SnBiSbTe$_{4}$ (#160) by vdW-DF-cx => theoretical lowest direct band-gap energy E$_{dir}$ 0.251 eV
PbSe, film with its surfaces parallel to the (001) planes, approx. thickness 9 Å, Mg instead of the outermost Pb by DFT-HSE06 => theoretical lowest direct band-gap energy E$_{dir}$ 1.327 eV
MgCd2Te3 (P3m1) by DFT-HSE06 => theoretical lowest direct band-gap energy E$_{dir}$ 1.809 eV
InGaAlP3 (P3m1), (11-20) surface, 5.9 Å film by HSE06@PBE => theoretical lowest direct band-gap energy E$_{dir}$ 1.390 eV
ε-InSe, 2D slab, 3-layer stack by HSEsol => theoretical lowest direct band-gap energy E$_{dir}$ 1.484 eV [lab value: InSe (P-6m2): optical gap = 1.9 eV (film, 2 layers, 300 K, photoluminescence)]
CdZnSe$_{2}$ (#156), (11$\bar{2}$0) surface plane, 12.4 Å thick film by r2SCAN+D3(BJ)-ATM => theoretical lowest direct band-gap energy E$_{dir}$ 1.920 eV [lab value: bulk CdZnSe2 (alloy, F-43m): band gap = 2.1 eV (experimental value quoted from Adachi's 2009 compilation)]
MgO (Fm-3m), (110) surface, 6.0 Å film by PBE+D3 => theoretical lowest direct band-gap energy E$_{dir}$ 1.980 eV [lab value: bulk MgO (rock salt, Fm-3m): band gap = 7.7 eV]
Cd$_{2}$ZnCl$_{6}$ (#12), 2D slab, layer count 1 by PBE+D3(BJ) => theoretical lowest direct band-gap energy E$_{dir}$ 4.051 eV
InAu3O2 (R-3m), (0001) surface, 6.8 Å film by DFT-PBEsol => theoretical lowest direct band-gap energy E$_{dir}$ 0.476 eV
BN (#216), (110) surface plane, 6.4 Å thick film by HSE06@PBE => theoretical lowest direct band-gap energy E$_{dir}$ 4.048 eV [lab value: BN (hexagonal (layered), P63/mmc): smallest direct gap = 6.42 eV (film, 300 K, photocurrent excitation spectroscopy)]
NaLaO$_{2}$ (#141), (001) surface plane, 11.4 Å thick film by HSE06@PBE => theoretical lowest direct band-gap energy E$_{dir}$ 3.280 eV
InBAsP (#31), (100) surface plane, 3.7 Å thick film by HSE06@PBE => theoretical lowest direct band-gap energy E$_{dir}$ 2.234 eV
alpha-cristobalite SiO$_{2}$ (#96) by PBE+D3(BJ) => theoretical lowest direct band-gap energy E$_{dir}$ 5.616 eV [lab value: SiO2 (P42/mnm): optical gap = 8.75 eV (single crystal, 290 K, optical absorption threshold)]
Al3PAs2 (I-4m2) by DFT-HSE06 => theoretical lowest direct band-gap energy E$_{dir}$ 2.541 eV
B2AsSb (P3m1), (11-20) surface, 7.1 Å film by HSEsol => theoretical lowest direct band-gap energy E$_{dir}$ 1.768 eV
MgZn4S5 (I-4), (100) surface, 4.3 Å film by r2SCAN+rVV10 => theoretical lowest direct band-gap energy E$_{dir}$ 2.630 eV
Zn$_{3}$STe$_{2}$ (#119), (100) surface plane, 6.3 Å thick film by DFT-PBE => theoretical lowest direct band-gap energy E$_{dir}$ 1.381 eV
diamond cubic Si (#227), (111) surface plane, d$_{slab}$ = 15.7 Å, hydrogen termination by HSE06@PBE => theoretical lowest direct band-gap energy E$_{dir}$ 2.397 eV [lab value: bulk Si (Fd-3m): smallest direct gap = 3.5 eV (approximate value)]
GaAlO$_{3}$ (#148), (11$\bar{2}$0) surface plane, 9.9 Å thick film by HSE06@PBE => theoretical lowest direct band-gap energy E$_{dir}$ 3.884 eV [lab value: GaAlO3 (alloy, R-3c): band gap = 6.45 eV (film, XPS energy-loss onset)]
Ga3As2Sb (I-4m2), (100) surface, 4.1 Å film by DFT-PBEsol => theoretical lowest direct band-gap energy E$_{dir}$ 0.966 eV
In$_{2}$AlGaSe$_{2}$Te$_{2}$ (#6), 2D slab, layer count 1 by HSE06@PBE => theoretical lowest direct band-gap energy E$_{dir}$ 1.850 eV
GeSi$_{4}$ (#12), (100) surface plane, d$_{slab}$ = 5.6 Å, hydrogen termination by HSE06@PBE => theoretical lowest direct band-gap energy E$_{dir}$ 2.625 eV
ThCr2Si2-type BaZn$_{2}$As$_{2}$, (101) surface plane, 11.7 Å thick film by AM05 => theoretical lowest direct band-gap energy E$_{dir}$ 0.567 eV
WMoS$_{3}$Se (#8), 2D slab, layer count 1 by DFT-r2SCAN => theoretical lowest direct band-gap energy E$_{dir}$ 1.903 eV